Calculated properties

## ordered Sn0.5Si0.5O2 (Cmmm)
GGA-PBE results
harmonic average of the effective mass of holes over crystal directions: 1.409 m0

## BN (F-43m)
GGA-PBEsol results
harmonic average of the effective mass of holes over crystal directions: 0.518 m0
Voigt–Reuss–Hill shear modulus: 388.5 GPa
Hill-averaged Young's modulus: 873.3 GPa
elastic modulus C11: 792.8 GPa
elastic modulus C12: 184.2 GPa
elastic modulus C44: 457.4 GPa
experiment: shear modulus = 405 GPa (cubic, polycrystal, 298 K), Young's modulus = 847 GPa (cubic), C11 = 820 GPa (cubic, 298 K), C12 = 190 GPa (cubic, 298 K), C44 = 480 GPa

## ScAlN2 (P-4m2)
MS2 results
harmonic average of the effective mass of holes over crystal directions: 1.978 m0

## BeZnS2 (P3m1), -2% uniaxial strain along [0001]
DFT-LDA results
harmonic average of the effective mass of holes over crystal directions: 0.562 m0
E_strained − E_unstrained: 3.858 meV/atom
uniaxial stress (tension positive): -3.710 GPa

## tetragonal lead titanium oxide, -1% biaxial strain in the (001) plane
vdW-DF2 results
harmonic average of the effective mass of holes over crystal directions: 0.516 m0

## aluminium sulphide (R-3c)
DFT-LDA results
harmonic average of the effective mass of holes over crystal directions: 0.681 m0

## half-Heusler TiNiGe (F-43m)
GGA-PBEsol results
harmonic average of the effective mass of holes over crystal directions: 0.877 m0
Voigt–Reuss–Hill shear modulus: 90.35 GPa
Hill-averaged Young's modulus: 228.1 GPa
elastic modulus C11: 263.8 GPa
elastic modulus C12: 108.2 GPa

## B2AsSb (R3m)
rSCAN results
harmonic average of the effective mass of holes over crystal directions: 0.212 m0

## BeTe (F-43m)
GGA-PBEsol results
harmonic average of the effective mass of holes over crystal directions: 0.275 m0

## magnesium germanium nitride (I-42d)
GGA-PBEsol results
harmonic average of the effective mass of holes over crystal directions: 0.535 m0
Voigt–Reuss–Hill shear modulus: 79.40 GPa
Hill-averaged Young's modulus: 203.9 GPa
elastic modulus C11: 246.6 GPa
elastic modulus C12: 101.8 GPa

## MgZnO2 (P-6m2), -1% biaxial strain in the (0001) plane
optB88-vdW results
harmonic average of the effective mass of holes over crystal directions: 1.028 m0
E_strained − E_unstrained: 2.680 meV/atom
mean in-plane stress (negative in compression): -2.834 GPa

## magnesium aluminium oxide spinel (Fd-3m), -4.5% biaxial strain in the (001) plane
TPSS results
harmonic average of the effective mass of holes over crystal directions: 1.846 m0
E_strained − E_unstrained: 34.07 meV/atom
mean in-plane stress (negative in compression): -13.08 GPa

## GaInBP3 (P3m1)
GGA-PBEsol results
remark: doubtful: the gap is so narrow that the bands may be inverted
harmonic average of the effective mass of holes over crystal directions: 0.192 m0

## hexagonal zinc(II) sulfide, -2% biaxial strain in the (11-20) plane
rev-vdW-DF2 results
harmonic average of the effective mass of holes over crystal directions: 0.445 m0
experiment: unstrained ZnS (P63mc): hole mass = 0.49 m_e (in the basal plane, top)

## In2AlN3 (P-3m1)
revPBE results
remark: doubtful
harmonic average of the effective mass of holes over crystal directions: 0.669 m0

## wurtzite aluminium nitride (P63mc)
GGA-PBEsol results
harmonic average of the effective mass of holes over crystal directions: 0.656 m0
Voigt–Reuss–Hill shear modulus: 119.8 GPa
Hill-averaged Young's modulus: 300.1 GPa
elastic modulus C11: 381.2 GPa
elastic modulus C12: 137.8 GPa
elastic modulus C13: 107.5 GPa
experiment: shear modulus = 130 GPa, Young's modulus = 345 GPa (bulk value), C11 = 410.5 GPa (single crystal, 300 K), C12 = 140 GPa (hexagonal, single crystal, extracted by fitting measured SAW data, surface acoustic wave velocities), C13 = 100 GPa

## rocksalt lithium chloride (Fm-3m), +3.6% biaxial strain in the (001) plane
GGA-PBEsol results
remark: doubtful
harmonic average of the effective mass of holes over crystal directions: 1.114 m0

## ordered AlP0.75As0.25 (R3m)
GGA-PBE results
harmonic average of the effective mass of holes over crystal directions: 0.338 m0
Voigt–Reuss–Hill shear modulus: 46.24 GPa
Hill-averaged Young's modulus: 115.8 GPa
elastic modulus C11: 148.1 GPa
elastic modulus C12: 47.53 GPa

## PtS (P42/mmc), -0.75% uniaxial strain along [001]
DFT-LDA results
remark: doubtful
harmonic average of the effective mass of holes over crystal directions: 0.327 m0

## InAlP2 (P-4m2)
GGA-PBE results
harmonic average of the effective mass of holes over crystal directions: 0.256 m0

## ordered Cd0.5Zn0.5Se (P-4m2)
MS2 results
harmonic average of the effective mass of holes over crystal directions: 0.237 m0

## Ruddlesden-Popper distrontium titanate, -3% biaxial strain in the (001) plane, other dimensions held
WC results
harmonic average of the effective mass of holes over crystal directions: 1.323 m0
E_strained − E_unstrained: 28.71 meV/atom
mean in-plane stress (negative in compression): -12.38 GPa

## antimony thiophosphate (I-4)
optB88-vdW results
harmonic average of the effective mass of holes over crystal directions: 0.620 m0

## dilithium cyanamide (I4/mmm), -3% biaxial strain in the (001) plane
r2SCAN meta-GGA results
harmonic average of the effective mass of holes over crystal directions: 1.094 m0
E_strained − E_unstrained: 5.898 meV/atom
mean in-plane stress (negative in compression): -2.141 GPa

## In3GaP4 (P-43m)
GGA-PBEsol results
harmonic average of the effective mass of holes over crystal directions: 0.147 m0
Voigt–Reuss–Hill shear modulus: 36.26 GPa
Hill-averaged Young's modulus: 92.88 GPa
maximum phonon frequency at Γ (simulation cell): 327.2 cm⁻¹
formation energy referenced to the F-43m phases of InP and GaP: 16.00 meV/atom
ν_VRH: 0.281

## α-anhydrous beryllium sulfate, +2.4% biaxial strain in the (001) plane
GGA-PBEsol results
remark: doubtful
harmonic average of the effective mass of holes over crystal directions: 5.726 m0

## ordered Sr0.5Ca0.5Mg2Sb2 (C2/m)
DFT-LDA results
harmonic average of the effective mass of holes over crystal directions: 0.215 m0
formation energy referenced to the P-3m1 phases of CaMg2Sb2 and SrMg2Sb2: 4.273 meV/atom

## wurtzite GaP (P63mc)
GGA-PBEsol results
harmonic average of the effective mass of holes over crystal directions: 0.258 m0
Voigt–Reuss–Hill shear modulus: 52.56 GPa
Hill-averaged Young's modulus: 130.6 GPa
elastic modulus C11: 161.2 GPa
elastic modulus C12: 53.23 GPa
experiment: GaP (F-43m): shear modulus = 55.3 GPa (isotropic average of measured elastic constants), Young's modulus = 140 GPa; GaP (zincblende, F-43m): hole mass = 0.5 m_e (300 K)

## NaCl-type calcium monotelluride
SCAN results
harmonic average of the effective mass of holes over crystal directions: 0.343 m0

## ordered AlP0.5As0.5 (P-4m2), +1% biaxial strain in the (001) plane
PBE+D3(BJ) results
harmonic average of the effective mass of holes over crystal directions: 0.289 m0
E_strained − E_unstrained: 1.542 meV/atom
mean in-plane stress (negative in compression): 1.147 GPa

## fluorite cadmium difluoride (Fm-3m), +2.4% biaxial strain in the (001) plane
DFT-LDA results
remark: doubtful
harmonic average of the effective mass of holes over crystal directions: 2.630 m0

## TiPdGe (F-43m)
GGA-PBEsol results
harmonic average of the effective mass of holes over crystal directions: 0.836 m0
Voigt–Reuss–Hill shear modulus: 54.70 GPa
Hill-averaged Young's modulus: 146.3 GPa
elastic modulus C11: 193.4 GPa
elastic modulus C12: 127.7 GPa